Formula; Space group; Case; Theory; Remark; Result; experiment
Al4P2AsSb; Amm2, no. 38; -1.5% biaxial strain in the (001) plane; r²SCAN; -; "lattice parameter a 3.967 Å; lattice parameter b 7.940 Å; length of lattice vector c 11.57 Å; ρ_calc 3.341 g/cm³; mean nearest-neighbor separation 2.417 Å; minimum distance from P to its nearest neighbors 2.364 Å"; -
NbBaNO2; P4mm, no. 99; -; HSE06; -; "lattice parameter a 4.024 Å; length of lattice vector c 4.500 Å; ρ_calc 6.296 g/cm³; mean nearest-neighbor separation 2.089 Å"; -
NiRuMo2; P4/mmm, no. 123; -; r²SCAN; -; "lattice parameter a 3.795 Å; length of lattice vector c 3.821 Å; ρ_calc 10.61 g/cm³; mean nearest-neighbor separation 2.683 Å"; -
Y2Ni2Ga; Immm; +1.5% biaxial strain in the (001) plane; r²SCAN; -; "lattice parameter a 4.233 Å; lattice parameter b 5.404 Å; length of lattice vector c 8.141 Å; ρ_calc 6.507 g/cm³; mean nearest-neighbor separation 2.637 Å; minimum distance from Ni to its nearest neighbors 2.488 Å"; -
RbO2Cl; Cmcm, no. 63; -; r²SCAN; -; "lattice parameter a 6.349 Å; lattice parameter b 6.463 Å; length of lattice vector c 7.814 Å; ρ_calc 3.168 g/cm³; mean nearest-neighbor separation 1.918 Å; minimum distance from Cl to its nearest neighbors 1.573 Å"; -
SrPb5Te6; C2/m; +3% biaxial strain in the (010) plane; r²SCAN; -; "lattice parameter a 8.291 Å; lattice parameter b 13.65 Å; length of lattice vector c 8.287 Å; ρ_calc 7.095 g/cm³; mean nearest-neighbor separation 3.276 Å; minimum distance from Sr to its nearest neighbors 3.339 Å"; -
carbon monoxide (CO); Pnma, no. 62; -; HSE06+D3; doubtful: two programs disagree under rVV10; "lattice parameter a 7.593 Å; lattice parameter b 5.824 Å; length of lattice vector c 3.952 Å"; -
Zn3Mg2Se4Te; Imm2, no. 44; at 6 GPa; r²SCAN; -; "lattice parameter a 4.013 Å; lattice parameter b 4.038 Å; length of lattice vector c 28.58 Å; ρ_calc 4.936 g/cm³; mean nearest-neighbor separation 2.445 Å; minimum distance from Zn to its nearest neighbors 2.406 Å"; -
PtMg2BaSi; I4mm, no. 107; -; r²SCAN; -; "lattice parameter a 4.573 Å; length of lattice vector c 11.20 Å; ρ_calc 5.798 g/cm³; mean nearest-neighbor separation 2.775 Å"; -
Ba4N2FBr; R-3m, no. 166; -; r²SCAN; -; "lattice parameter a 4.067 Å; length of lattice vector c 43.59 Å; ρ_calc 5.396 g/cm³; mean nearest-neighbor separation 2.881 Å"; -
ZnHgSe2; P-4m2, no. 115; at 1.5 GPa; r²SCAN; -; "lattice parameter a 4.124 Å; length of lattice vector c 5.960 Å; ρ_calc 6.945 g/cm³; mean nearest-neighbor separation 2.499 Å; minimum distance from Se to its nearest neighbors 2.451 Å; largest Se–ligand distance in the first coordination shell 2.644 Å"; -
IrNaS2; P-3m1, no. 164; -; r²SCAN; -; "lattice parameter a 3.638 Å; length of lattice vector c 6.263 Å; ρ_calc 6.461 g/cm³; mean nearest-neighbor separation 2.521 Å"; -
Pt2Mo-type Ni2V; -; -2.4% biaxial strain in the (001) plane; r²SCAN; -; "lattice parameter a 2.443 Å; lattice parameter b 3.446 Å; length of lattice vector c 7.680 Å; ρ_calc 8.647 g/cm³; mean nearest-neighbor separation 2.443 Å; minimum distance from Ni to its nearest neighbors 2.443 Å"; Ni2V (Immm): a = 2.559, b = 3.549, c = 7.641 Å (diffraction, on the paper's own axes)
C4O6; P21/c, no. 14; -; r2SCAN+D3(BJ); doubtful; "lattice parameter a 4.740 Å; length of lattice vector c 9.126 Å"; -
CsGaS2-mC16; C2/c; -; r²SCAN; -; "lattice parameter a 7.505 Å; lattice parameter b 12.34 Å; length of lattice vector c 5.925 Å; ρ_calc 3.507 g/cm³; mean nearest-neighbor separation 2.638 Å; interaxial angle β in the conventional cell 112.9 degrees"; a = 7.388, b = 12.128, c = 5.899 Å (monoclinic KFeS2 type, chains, single crystal, 293 K, single-crystal XRD, on the paper's own axes)
rock-salt baria; Fm-3m, no. 225; at 2 GPa; r²SCAN; -; "lattice parameter a 5.497 Å; ρ_calc 6.132 g/cm³; mean nearest-neighbor separation 2.748 Å; minimum distance from O to its nearest neighbors 2.748 Å; largest O–ligand distance in the first coordination shell 2.748 Å; volume change -2.450 %"; "BaO (Fm-3m) at ambient pressure: a = 5.539 Å (298 K, stoichiometric, second camera, X-ray diffraction); BaO (rock salt, Fm-3m) at ambient pressure: density 5.992 g/cm³ (298 K, X-ray density)"
GaNi6Nb; P-6m2, no. 187; -; r²SCAN; -; "lattice parameter a 5.080 Å; length of lattice vector c 4.135 Å; ρ_calc 9.251 g/cm³; mean nearest-neighbor separation 2.490 Å"; -
Li2KRbSe2; P4mm, no. 99; -3% biaxial strain in the (110) plane; r²SCAN; -; "lattice parameter a 4.517 Å; length of lattice vector c 7.181 Å; ρ_calc 3.362 g/cm³; mean nearest-neighbor separation 2.852 Å; minimum distance from Rb to its nearest neighbors 3.329 Å; largest Rb–ligand distance in the first coordination shell 3.461 Å"; -
NiSi2P3; Imm2, no. 44; -; r²SCAN; -; "lattice parameter a 3.508 Å; lattice parameter b 11.08 Å; length of lattice vector c 5.290 Å; ρ_calc 3.355 g/cm³; mean nearest-neighbor separation 2.208 Å; minimum distance from P to its nearest neighbors 2.171 Å"; a = 3.505, b = 11.071, c = 5.307 Å (X-ray diffraction, on the paper's own axes)
Pb3SnF4Br4; Cm, no. 8; -0.8% uniaxial strain along [010]; rVV10; -; "lattice parameter a 12.24 Å; lattice parameter b 8.942 Å; length of lattice vector c 6.627 Å; ρ_calc 5.867 g/cm³; mean nearest-neighbor separation 2.584 Å; minimum distance from Sn to its nearest neighbors 2.224 Å"; -
Mg2SnGeN4; Pmn21; -0.5% uniaxial strain along [100]; r²SCAN; -; "lattice parameter a 6.500 Å; lattice parameter b 5.864 Å; length of lattice vector c 5.334 Å; ρ_calc 4.835 g/cm³; mean nearest-neighbor separation 1.937 Å; minimum distance from Ge to its nearest neighbors 1.860 Å"; -
Cd2ZnSe3; P3m1, no. 156; -1% uniaxial strain along [0001]; HSE06; -; "lattice parameter a 4.245 Å; length of lattice vector c 20.67 Å; ρ_calc 5.425 g/cm³; mean nearest-neighbor separation 2.558 Å; minimum distance from Cd to its nearest neighbors 2.626 Å; largest Cd–ligand distance in the first coordination shell 2.646 Å"; -
Cd2Ge2PAs3; C2, no. 5; -; PBEsol; -; "lattice parameter a 12.59 Å; lattice parameter b 5.905 Å; length of lattice vector c 5.861 Å; ρ_calc 5.366 g/cm³; mean nearest-neighbor separation 2.431 Å; interaxial angle β in the conventional cell 117.2 degrees"; -
VNbMgO2F8; Cm, no. 8; -; r2SCAN+D3(BJ); -; "lattice parameter a 8.713 Å; lattice parameter b 6.534 Å; ρ_calc 3.055 g/cm³; mean nearest-neighbor separation 1.815 Å; interaxial angle β in the conventional cell 117.5 degrees; minimum distance from F to its nearest neighbors 1.823 Å"; -